Computed values

Q: What does r²SCAN give for monoclinic Ni<sub>2</sub>Pt<sub>8</sub>Ge in C2/m, monoclinic?
A: The net magnetization is 0.26 T and the spin polarization P at the Fermi energy is -20 %.

Task: estimate the r²SCAN result for rhombohedral Y<sub>2</sub>Fe<sub>7</sub> in R-3m, rhombohedral.
Answer: net magnetization 1.32 T and spin polarization P at the Fermi energy -47 %

Q: What does r²SCAN give for tetragonal MgFeRh<sub>4</sub>Ga<sub>2</sub> in P4/mmm, tetragonal?
A: The net magnetization is 0.48 T and the spin polarization P at the Fermi energy is -6 %.

Q: What does r²SCAN give for YCo2Al2B in P4/mmm?
A: The net magnetization is 0.18 T and the spin polarization P at the Fermi energy is 23 %.

Task: estimate the r²SCAN result for orthorhombic Mn<sub>2</sub>TeSe<sub>2</sub> in Immm, orthorhombic.
Answer: net magnetization 0.79 T and spin polarization P at the Fermi energy 100 %

Task: estimate the r²SCAN result for Ni2Ir in I4/mmm.
Answer: net magnetization 0.73 T and spin polarization P at the Fermi energy -37 %

Task: estimate the r²SCAN+U result for MgV5O12 in P1.
Answer: net magnetization 0.14 T

Task: estimate the r²SCAN result for Sc2FeAl3 in R-3m.
Answer: net magnetization 0.33 T and spin polarization P at the Fermi energy 15 %

Task: estimate the r²SCAN result for monoclinic Sr<sub>2</sub>Cu<sub>2</sub>PuS<sub>5</sub> in C2/m, monoclinic.
Answer: net magnetization 0.22 T

Q: What does r²SCAN+rVV10 give for orthorhombic Y<sub>5</sub>Bi<sub>2</sub>Sb<sub>2</sub> in Cmce, orthorhombic?
A: The net magnetization is 0.11 T and the spin polarization P at the Fermi energy is 3 %.

Task: estimate the r²SCAN+U result for monoclinic CrSnF<sub>4</sub> in C2/c, monoclinic.
Answer: net magnetization 0.53 T

Task: estimate the r²SCAN+rVV10 result for rhombohedral CsCeS<sub>2</sub> in R-3m, rhombohedral.
Answer: net magnetization 0.092 T

Q: What does r²SCAN give for monoclinic HgIr(PO<sub>4</sub>)<sub>2</sub> in C2/m, monoclinic?
A: The net magnetization is 0.075 T and the spin polarization P at the Fermi energy is -99 %.

Task: estimate the r²SCAN result for tetragonal TiNi<sub>4</sub>As<sub>2</sub> in P4<sub>2</sub>/mnm, tetragonal.
Answer: net magnetization 0.11 T and spin polarization P at the Fermi energy 5 %

Task: estimate the r²SCAN result for orthorhombic Fe<sub>2</sub>RhPd<sub>3</sub> in Cmmm, orthorhombic.
Answer: net magnetization 1.21 T and spin polarization P at the Fermi energy -37 %

Task: estimate the r²SCAN result for rhombohedral NaEuS<sub>2</sub> in R-3m, rhombohedral.
Answer: net magnetization 0.73 T and spin polarization P at the Fermi energy 100 %

Task: estimate the r²SCAN+U result for KFe(HSO4)(SO4)·2H2O in P1.
Answer: net magnetization 0.22 T

Task: estimate the r²SCAN+rVV10 result for LiCaPuCl6 in P-31c.
Answer: net magnetization 0.25 T

Q: What does r²SCAN give for Gd2Cu2Tl in Cmmm?
A: The net magnetization is 1.61 T and the spin polarization P at the Fermi energy is 20 %.

Q: What does r²SCAN+U give for triclinic CoMn(PO<sub>4</sub>)<sub>2</sub> in P1, triclinic?
A: The net magnetization is 0.17 T.

Task: estimate the r²SCAN result for monoclinic Ba(O<sub>2</sub>)F in Cm, monoclinic.
Answer: net magnetization 0.17 T

Q: What does r²SCAN+U give for rhombohedral MgNi<sub>2</sub>SbO<sub>6</sub> in R3, rhombohedral?
A: The net magnetization is 0.34 T and the spin polarization P at the Fermi energy is 100 %.

Task: estimate the r²SCAN result for tetragonal CsCeF<sub>6</sub> in P4<sub>2</sub>/m, tetragonal.
Answer: net magnetization 0.070 T

Q: What does r²SCAN give for monoclinic Na<sub>2</sub>MnPuSe<sub>4</sub> in P2/m, monoclinic?
A: The net magnetization is 0.54 T and the spin polarization P at the Fermi energy is 100 %.

Task: estimate the r²SCAN result for Heusler Co<sub>2</sub>FeSn in Fm-3m, cubic.
Answer: net magnetization 1.32 T and spin polarization P at the Fermi energy 100 %
Experiment gives Co2FeSn (Fm-3m) a saturation moment per atom of 1.295 μB (film, 5 K, magnetometry).

Q: What does r²SCAN give for cubic Rh<sub>2</sub>FeIn in Fm-3m, cubic?
A: The net magnetization is 0.88 T and the spin polarization P at the Fermi energy is -62 %.

Task: estimate the r²SCAN+U result for rhombohedral Mg<sub>2</sub>MnHfO<sub>6</sub> in R3, rhombohedral.
Answer: net magnetization 0.34 T

Task: estimate the r²SCAN result for tetragonal MnCo<sub>8</sub> in I4/mmm, tetragonal.
Answer: net magnetization 2.09 T and spin polarization P at the Fermi energy -52 %

Q: What does r²SCAN give for tetragonal La<sub>8</sub>RhGe<sub>5</sub> in I-4, tetragonal?
A: The net magnetization is 0.017 T and the spin polarization P at the Fermi energy is 1 %.

Q: What does r²SCAN+rVV10 give for monoclinic YMnTe<sub>3</sub> in P2<sub>1</sub>/m, monoclinic?
A: The net magnetization is 0.33 T and the spin polarization P at the Fermi energy is 91 %.

Q: What does r²SCAN+rVV10 give for triclinic C<sub>30</sub>H<sub>40</sub>CoN<sub>6</sub> in P-1, triclinic?
A: The net magnetization is 0.017 T.

Task: estimate the r²SCAN result for rhombohedral BaMgCuGa in R3m, rhombohedral.
Answer: net magnetization 0.018 T and spin polarization P at the Fermi energy 28 %